When inverse spinel Fe2TiO4 (space group Imma) is calculated with B3LYP, the spin moment per Fe atom is 3.42 μ_B. Experimentally, Fe2TiO4 (phase not stated) has an ordered moment of 4.2 μB (for Fe, 4.2 K).

When PbFeO(BO3) (space group Pnma) is calculated with vdW-DF3-opt2, the spin moment per Fe atom is 3.38 μ_B.

When beta-NaFeO2 is calculated with revPBE, the spin moment per Fe atom is 3.29 μ_B. Measurements on NaFeO2 (Pna21) find an ordered moment of 4.2 μB (β, for Fe, 290 K).

We ran PBE on FeSb2O4 (space group P42/mbc) and found that its spin moment per Fe atom is 3.33 μ_B. As measured, it has an ordered moment of 3.8 μB (for Fe, 4.2 K).

When ferberite (FeWO4) is calculated with r2SCANh, the spin moment per Fe atom is 3.41 μ_B. When it is measured, the ordered moment is 4.75 μB (for Fe, 30 K, neutron powder diffraction).

When cubic FeV2O4 is calculated with r2SCAN+D4, the spin moment per Fe atom is 3.50 μ_B and the spin moment per V atom is 1.62 μ_B. Experimentally, it has an ordered moment of 0.85 μB (spinel, for V).

When lead hexaferrite (PbFe12O19) is calculated with PBE0, the spin moment per Fe atom is 4.00 μ_B and the spin moment per O atom is 0.39 μ_B.

When FeBr2 (space group P-3m1) is calculated with r2SCAN+D3 (remark: D3 may have made this false), the spin moment per Fe atom is 3.54 μ_B. In the lab, FeBr2 (P-3m1) shows an ordered moment of 4.4 μB (CdI2 type, for Fe, extrapolated to 0 K).

We ran LDA on FeAl2O4 spinel and found that its spin moment per Fe atom is 3.05 μ_B.

When Fe3P (space group I-4) is calculated with PBE, the spin moment per Fe atom is 2.21 μ_B. Measurements on it find an ordered moment of 1.83 μB (for Fe, neutron diffraction).

When L12 FePd3 (space group Pm-3m) is calculated with vdW-DF3-opt2, the spin moment per Fe atom is 3.29 μ_B and the spin moment per Pd atom is 0.35 μ_B. In experiments on it, the ordered moment is 2.73 μB (AuCu3 type, for Fe, literature value, atomic order possibly incomplete) and the ordered moment is 0.51 μB (powder, for Pd, 300 K, neutron diffraction with magnetization).

We ran rev-vdW-DF2 on γ′-Fe4N (space group Pm-3m) and found that its spin moment per Fe atom is 2.96 μ_B. Experimentally, it has an ordered moment of 2.98 μB (γ' antiperovskite, for Fe, corner site Fe I).

When orthorhombic LaFeO3 (space group Pnma) (lattice parameters and atomic positions from r2SCAN+U) is calculated with r2SCAN with its own U and V, the spin moment per Fe atom is 4.00 μ_B. When it is measured, the ordered moment is 4.6 μB (orthorhombic perovskite, for Fe).

When spinel CdFe2O4 (space group Fd-3m) is calculated with B3LYP, the spin moment per Fe atom is 4.00 μ_B.

When L12 FePt3 is calculated with OFR2, the spin moment per Fe atom is 3.40 μ_B and the spin moment per Pt atom is 0.15 μ_B. Measurements on FePt3 (Pm-3m) find an ordered moment of 3.3 μB (for Fe, neutron diffraction).

When CsCl-type FeAl is calculated with r2SCAN0, the spin moment per Fe atom is 2.95 μ_B. Experiment gives it an ordered moment of 0 μB (for Fe).

When daubréelite (FeCr2S4) is calculated with AM05, the spin moment per Fe atom is 2.69 μ_B and the spin moment per Cr atom is 2.41 μ_B. In the lab, FeCr2S4 (Fd-3m) shows an ordered moment of 4.2 μB (for Fe, at 4.2 K, by neutron diffraction, on a powder) and an ordered moment of 2.64 μB (for Cr, at 4 K, by neutron diffraction, on a powder).

We ran r2SCAN+U on Fe2GeO4 (space group Fd-3m) and found that its spin moment per Fe atom is 3.48 μ_B. When it is measured, the ordered moment is 3 μB (for Fe, give or take 0.1, in a non-coplanar order with six propagation vectors, by neutron diffraction, on a single crystal).

We ran LAK on FeSiO3 (space group Pbca) and found that its spin moment per Fe atom is 3.51 μ_B.

We ran RPBE on FeO (space group Fm-3m) and found that its spin moment per Fe atom is 3.38 μ_B. In the lab, it shows an ordered moment of 4.03 μB (for Fe, for the composition Fe₀.₉₉O, at 8 K, by neutron diffraction, on a powder).

When SrFe2As2 (space group I4/mmm) is calculated with vdW-DF-cx, the spin moment per Fe atom is 1.51 μ_B. Experimentally, it has an ordered moment of 1.01 μB (for Fe, in the slightly orthorhombic phase below 205 K, at 1.5 K, by neutron diffraction, on a powder).

We ran rev-vdW-DF2 on cubic FeS2 and found that its spin moment per Fe atom is 0.00 μ_B.

When L12 FeNi3 (space group Pm-3m) is calculated with rVV10, the spin moment per Fe atom is 2.87 μ_B and the spin moment per Ni atom is 0.69 μ_B. Experimentally, it has an ordered moment of 2.97 μB (for Fe, neutron diffraction) and an ordered moment of 0.62 μB (Cu3Au type, for Ni, ordered state).

We ran optB86b-vdW on tetragonal Fe2B and found that its spin moment per Fe atom is 1.81 μ_B. Measurements on Fe2B (I4/mcm) find an ordered moment of 1.9 μB (tetragonal CuAl2-type, for Fe).

When double perovskite Cs2NaFeCl6 (space group Fm-3m) is calculated with B3LYP, the spin moment per Fe atom is 4.07 μ_B. In the lab, Cs2NaFeCl6 (Fm-3m) shows an ordered moment of 3.4 μB (for Fe, 1.5 K, neutron powder diffraction).

When inverse spinel MgFe2O4 (space group Imma) is calculated with PBE+D3 (remark: D3 may have made this false), the spin moment per Fe atom is 3.41 μ_B. In the lab, MgFe2O4 (spinel, Fd-3m) shows an ordered moment of 2.48 μB (for Fe, Fe3+ on octahedral B site, 14 mol% Mg on A sites, neutron diffraction).

We ran r2SCAN+rVV10 on LiFePO4 (space group Pnma) and found that its spin moment per Fe atom is 3.38 μ_B. In experiments on it, the ordered moment is 3.8 μB (olivine, for Fe, neutron diffraction).

We ran r2SCAN+D3 on BaFeSi4O10 (space group P4/ncc) (remark: D3 may have made this false) and found that its spin moment per Fe atom is 3.42 μ_B.

We ran PBEsol on berthierite (FeSb2S4) (space group Pnma) and found that its spin moment per Fe atom is 0.00 μ_B.

We ran r2SCAN on marcasite FeTe2 and found that its spin moment per Fe atom is 0.00 μ_B.

When YIG (Y3Fe5O12) is calculated with B3LYP, the spin moment per Fe atom is 3.96 μ_B. When it is measured, the ordered moment is 3.75 μB (garnet, for Fe, octahedral (a) site, polarized neutron diffraction).

We ran r2SCAN0 on Fe2VSn (space group Fm-3m) and found that its spin moment per Fe atom is 3.19 μ_B and its spin moment per V atom is 2.34 μ_B.